Calculated properties

Within DFT (r2SCAN), monoclinic Bi2MgPdO6 (P2_1/c, no. 14) is found to have an ε_inf of 7.57, an ε0 − ε∞ of 24.9, an optical refractive index of 2.75, a birefringence magnitude of 0.352, a reflectance R (hν < Eg) of 0.218 and an αe of 20.3 Å³ per formula unit. monoclinic Rb2FeI4 (P2_1, no. 4) was studied in r2SCAN+U+rVV10 and HSE06, where its ε_inf equals 3.24, its ε0 − ε∞ equals 4.31, its optical refractive index equals 1.80, its birefringence magnitude equals 0.015, its reflectance R (hν < Eg) equals 0.082 and its αe equals 30.7 Å³ per formula unit. Within hybrid DFT (HSE06), rhombohedral Ca3N2 (R-3c, no. 167) is found to have an ε_inf of 5.51, an optical refractive index of 2.35, a birefringence magnitude of 0.210, a reflectance R (hν < Eg) of 0.162 and an αe of 13.0 Å³ per formula unit. Within hybrid DFT (HSE06), monoclinic Mg2Se3O8 (C2/c, no. 15) is found to have an ε_inf of 3.01, an optical refractive index of 1.73, a birefringence magnitude of 0.265, a reflectance R (hν < Eg) of 0.072 and an αe of 18.0 Å³ per formula unit. Ba3Mo2O2(PO4)4 (P-1) was studied in r2SCAN+U and HSE06, where its ε_inf equals 3.03, its ε0 − ε∞ equals 7.84, its optical refractive index equals 1.74, its birefringence magnitude equals 0.045, its reflectance R (hν < Eg) equals 0.073 and its αe equals 37.8 Å³ per formula unit. triclinic CuMoO4 (P-1, no. 2) was studied in r2SCAN and HSE06, where its ε_inf equals 4.70, its ε0 − ε∞ equals 5.47, its optical refractive index equals 2.17, its birefringence magnitude equals 0.231, its reflectance R (hν < Eg) equals 0.136 and its αe equals 9.52 Å³ per formula unit. Within hybrid DFT (HSE06), orthorhombic BaTeS3 (Pnma, no. 62) is found to have an ε_inf of 5.60, an optical refractive index of 2.37, a birefringence magnitude of 0.079, a reflectance R (hν < Eg) of 0.165 and an αe of 20.4 Å³ per formula unit. Within r2SCAN and HSE06, rhombohedral RuSiP3O11 (R-3c, no. 167) is found to have an ε_inf of 2.86, an ε0 − ε∞ of 2.51, an optical refractive index of 1.69, a birefringence magnitude of 0.000, a reflectance R (hν < Eg) of 0.066 and an αe of 17.8 Å³ per formula unit. monoclinic Sr2CrF8 (C2/m, no. 12) was studied in hybrid DFT (HSE06), where its ε_inf equals 2.27, its optical refractive index equals 1.51, its birefringence magnitude equals 0.067, its reflectance R (hν < Eg) equals 0.041 and its αe equals 11.6 Å³ per formula unit. orthorhombic Ca2Cu3O5 (Immm, no. 71) was studied in hybrid DFT (HSE06), where its ε_inf equals 4.99, its optical refractive index equals 2.23, its birefringence magnitude equals 0.370, its reflectance R (hν < Eg) equals 0.146 and its αe equals 15.3 Å³ per formula unit. monoclinic LiTa3O8 (P2_1/c, no. 14) was studied in hybrid DFT (HSE06), where its ε_inf equals 4.40, its optical refractive index equals 2.10, its birefringence magnitude equals 0.063, its reflectance R (hν < Eg) equals 0.125 and its αe equals 17.4 Å³ per formula unit. Within r2SCAN and r2SCAN+rVV10, monoclinic PtGeSe4 (C2/m, no. 12) is found to have an ε_inf of 13.4, an ε0 − ε∞ of 4.57, an optical refractive index of 3.66, a birefringence magnitude of 0.606, a reflectance R (hν < Eg) of 0.326 and an αe of 25.7 Å³ per formula unit. Within DFT (r2SCAN), monoclinic SrAgScSe3 (P2_1/m, no. 11) is found to have an ε_inf of 7.24, an ε0 − ε∞ of 10.3, an optical refractive index of 2.69, a birefringence magnitude of 0.243, a reflectance R (hν < Eg) of 0.210 and an αe of 23.7 Å³ per formula unit. Within r2SCAN and r2SCAN+rVV10, triclinic AgC3N2H6S (P-1, no. 2) is found to have an ε_inf of 3.22, an ε0 − ε∞ of 1.40, an optical refractive index of 1.79, a birefringence magnitude of 0.294, a reflectance R (hν < Eg) of 0.081 and an αe of 14.0 Å³ per formula unit. Ho2ZnS4 (Pnma) was studied in hybrid DFT (HSE06), where its ε_inf equals 5.23, its optical refractive index equals 2.29, its birefringence magnitude equals 0.012, its reflectance R (hν < Eg) equals 0.153 and its αe equals 23.1 Å³ per formula unit. CaCrF5 (P21/c) was studied in r2SCAN+U and HSE06, where its ε_inf equals 2.18, its ε0 − ε∞ equals 3.59, its optical refractive index equals 1.48, its birefringence magnitude equals 0.014, its reflectance R (hν < Eg) equals 0.037 and its αe equals 6.53 Å³ per formula unit. Within hybrid DFT (HSE06), monoclinic Sr2SiTe2S2 (P2_1/m, no. 11) is found to have an ε_inf of 5.71, an optical refractive index of 2.39, a birefringence magnitude of 0.145, a reflectance R (hν < Eg) of 0.168 and an αe of 28.8 Å³ per formula unit. monoclinic ErO(OH) was studied in hybrid DFT (HSE06), where its ε_inf equals 3.34, its optical refractive index equals 1.83, its birefringence magnitude equals 0.059, its reflectance R (hν < Eg) equals 0.086 and its αe equals 4.43 Å³ per formula unit. body-centered cubic Ag3PO4 was studied in DFT (r2SCAN) (remark: has imaginary modes), where its ε_inf equals 4.10, its optical refractive index equals 2.03, its birefringence magnitude equals 0.000, its reflectance R (hν < Eg) equals 0.115, its αe equals 13.2 Å³ per formula unit and its maximum polar LO phonon wavenumber equals 1007 cm⁻¹. When it is measured, the refractive index is 1.975 (powder, at 589 nm, grain immersion in index oils). Within hybrid DFT (HSE06), α-PbAlO(BO3) is found to have an ε_inf of 3.82, an optical refractive index of 1.95, a birefringence magnitude of 0.100, a reflectance R (hν < Eg) of 0.104 and an αe of 9.39 Å³ per formula unit. monoclinic Na5Zr2F13 (C2/m, no. 12) was studied in hybrid DFT (HSE06), where its ε_inf equals 1.99, its optical refractive index equals 1.41, its birefringence magnitude equals 0.009, its reflectance R (hν < Eg) equals 0.029 and its αe equals 15.6 Å³ per formula unit. rhombohedral Ag3WO3F3 (R3, no. 146) was studied in DFT (r2SCAN), where its ε_inf equals 4.01, its ε0 − ε∞ equals 12.0, its optical refractive index equals 2.00, its birefringence magnitude equals 0.194, its reflectance R (hν < Eg) equals 0.111 and its αe equals 16.8 Å³ per formula unit. orthorhombic Cs2PdBi2 (Cmcm, no. 63) was studied in r2SCAN and r2SCAN+rVV10, where its ε_inf equals 9.24, its ε0 − ε∞ equals 4.36, its optical refractive index equals 3.04, its birefringence magnitude equals 0.567, its reflectance R (hν < Eg) equals 0.255 and its αe equals 34.9 Å³ per formula unit. Within hybrid DFT (HSE06), orthorhombic PbIBr (Pnma, no. 62) is found to have an ε_inf of 6.27, an optical refractive index of 2.50, a birefringence magnitude of 0.201, a reflectance R (hν < Eg) of 0.184 and an αe of 15.3 Å³ per formula unit.